First-principles data

B2PSb (P-4m2), under +2.25% shear between [110] and [001]
functional: PET-MAD-S 1.6 (machine-learned potential)
energy relative to the unstrained structure: 3.149 meV/atom
shear stress σs: 3.017 GPa

Rb2Mg3SiAs4 (C222)
functional: DFT-PBEsol
remark: doubtful
direction-averaged optical dielectric constant: 7.529
mean long-wavelength refractive index: 2.744

KNaCa2Cl2Br4 (Amm2)
functional: DFT-r2SCAN
theoretical Eg: 5.15 eV

Y3O4Br (P4/mmm)
functional: DFT-r2SCAN
me*: 0.45 mₑ

SrScPt2Ga2 (P-3m1)
functional: DFT-r2SCAN
a: 4.394 angstrom
lattice parameter c: 7.413 angstrom
ρ: 8.871 g cm⁻³
average distance from each atom to its closest neighbor: 2.741 angstrom

Na2InSbBr6 (R3)
functional: rev-vdW-DF2
remark: doubtful: it includes the strain energy of another functional's geometry
heat of formation: -1.22 eV atom⁻¹

YVS4 (I41/a)
functional: PET-OMAD-S (machine-learned potential)
lowest zone-center optical phonon frequency (negative if imaginary): 60.62 cm^-1

CsPbCO3F (P-6m2)
functional: HSEsol
theoretical Eg: 4.62 eV
measured: optical gap = 4.15 eV (at an unstated temperature, by UV-visible diffuse reflectance)

W2PtRu (Amm2)
functional: vdW-DF3-opt2
remark: doubtful: it includes the strain energy of another functional's geometry
heat of formation: -0.05 eV atom⁻¹

BaSrAu2P2 (P-3m1), same cell size and shape as BaSrAg2P2
functional: DFT (LDA)
theoretical Eg: 0.00 eV

YScHf (I4mm)
functional: DFT-PBEsol
average volume per atom: 24.8 A^3/atom

InGaPAs (Pmm2), -1.2% strain applied along the [001] axis
functional: MN15
theoretical Eg: 2.42 eV

Hg2Al (P6_3mc)
functional: DFT-PBEsol
average volume per atom: 22.0 A^3/atom

TiFe2Co2Au (Imm2)
functional: CHGNet 0.3.0 (machine-learned potential)
remark: without LO-TO splitting
ω_max(Γ): 243 cm^-1

Hf4CN (I-4m2)
functional: PET-OMAD-S (machine-learned potential)
average volume per atom: 15.8 A^3/atom

CsKNa2Se2 (P4mm)
functional: DD-RSH-CAM
theoretical minimum vertical band gap: 3.734 eV

TiMnMo (Imma)
functional: PET-OMat-S (machine-learned potential)
heat of formation: -0.12 eV atom⁻¹

Y3LuB4 (Cm)
functional: DFT-r2SCAN
average volume per atom: 18.0 A^3/atom

Sb2S2Te (R-3m)
functional: PBEsol+D3
B0: 56 GPa

LaAg3Zn2 (P6/mmm)
functional: SevenNet-0 (machine-learned potential)
heat of formation: -0.25 eV atom⁻¹

NbCdCl4 (C2/m)
functional: rVV10
average volume per atom: 26.1 A^3/atom

MgZn2In2Se6 (P1), biaxially strained by -2% in the (100) plane
functional: DFT-HSE06
a: 7.159 angstrom
b: 6.981 angstrom
lattice parameter c: 7.675 angstrom
ρ: 4.952 g cm⁻³
average distance from each atom to its closest neighbor: 2.489 angstrom
minimum first-shell distance around Zn: 2.385 angstrom

CdHg3S3Te (Pmn2_1)
functional: Stillinger-Weber (force field)
average volume per atom: 27.0 A^3/atom

SiGeS4 (P21)
functional: SCAN+rVV10
average volume per atom: 23.5 A^3/atom

CaCu2SiS4 (I-42m)
functional: AK13
me*: 1.31 mₑ

Ge3Si6C (Cm), -3% uniaxial strain along [001]
functional: DFT-r2SCAN
remark: without LO-TO splitting
ω_max(Γ): 663 cm^-1

Ba2SrAu (Amm2)
functional: MACE-MPA-0 (machine-learned potential)
average volume per atom: 48.0 A^3/atom

TiAgZnIn (P4mm)
functional: DFT (LDA)
DOS within ~0.2 eV of EF: 0.579 states/eV per atom
mean carrier speed at the Fermi energy: 3.819 10⁵ m/s

NiAuAg2 (R3m)
functional: MACE-MPA-0 (machine-learned potential)
lowest zone-center optical phonon frequency (negative if imaginary): 47.71 cm^-1

Sc2YN3 (P2_1/m)
functional: DFT-HSE06
theoretical Eg: 0.98 eV

AlGeS2 (R-3m), same cell size and shape as AlSnS2
functional: DFT-r2SCAN
ρ0λ along c: 39.36 10⁻¹⁶ Ω m²

ZrV3 (Fm-3m)
functional: DFT-PBEsol
second-order elastic constant C44: 15.86 GPa
intraband plasma frequency ωp (isotropic average): 6.338 eV
mean ρ0 × λ over crystal directions: 4.844 10⁻¹⁶ Ω m²
Poisson's ratio νH in the Hill approximation: 0.424
speed of sound (longitudinal, polycrystalline): 5.278 km s⁻¹
speed of sound (shear waves, polycrystal): 1.920 km s⁻¹